DFT results

Pt [Fm-3m], +1.5% biaxial strain in the (001) plane by DFT-r2SCAN => bulk resistivity at room temperature 11.0 uOhm cm; vs observed: unstrained Pt (Fm-3m): resistivity = 9.81 μΩ cm (273 K, bulk metal)
C54 TiSi2 [Fddd], -1% biaxial strain in the (001) plane by DFT-PBEsol => bulk resistivity at room temperature 10.2 uOhm cm; vs observed: unstrained TiSi2 (Fddd): resistivity = 17 μΩ cm
trigonal C₃Ta₂Ti [P3̄m1, trigonal] by DFT-r2SCAN => bulk resistivity at room temperature 18.8 uOhm cm
B2 ruthenium aluminide by DFT-r2SCAN => bulk resistivity at room temperature 6.9 uOhm cm; vs observed: resistivity = 14.3 μΩ cm (polycrystal, 300 K, van der Pauw)
WC-type niobium nitride, +1% uniaxial strain along [11-20] by DFT-PBEsol (remark: doubtful) => bulk resistivity at room temperature 31.1 uOhm cm; vs observed: unstrained NbN (cubic, Fm-3m): resistivity = 58 μΩ cm
rock-salt HfN [Fm-3m], at 5 GPa by DFT-r2SCAN => bulk resistivity at room temperature 14.4 uOhm cm; vs observed: HfN (cubic, Fm-3m) at ambient pressure: resistivity = 33 μΩ cm (298 K)
trigonal Al₃Cu₂ [P3̄m1, trigonal], -2% biaxial strain in the (0001) plane by DFT-PBEsol => bulk resistivity at room temperature 6.6 uOhm cm
NaCl-type lanthanum monosulfide, +1% biaxial strain in the (001) plane by DFT-PBEsol => bulk resistivity at room temperature 14.8 uOhm cm; vs observed: unstrained LaS (NaCl type, Fm-3m): resistivity = 30 μΩ cm
tetragonal Al₅MoRhW [P4/mmm, tetragonal] by DFT-PBEsol => bulk resistivity at room temperature 63.0 uOhm cm
B2 MgAu [Pm-3m] by DFT-PBEsol => bulk resistivity at room temperature 5.7 uOhm cm
α-tantalum hemicarbide by DFT-PBEsol => bulk resistivity at room temperature 14.8 uOhm cm; vs observed: resistivity = 49 μΩ cm (293 K)
rock-salt zirconium carbide by DFT-r2SCAN => bulk resistivity at room temperature 18.1 uOhm cm; vs observed: resistivity = 63 μΩ cm (298 K)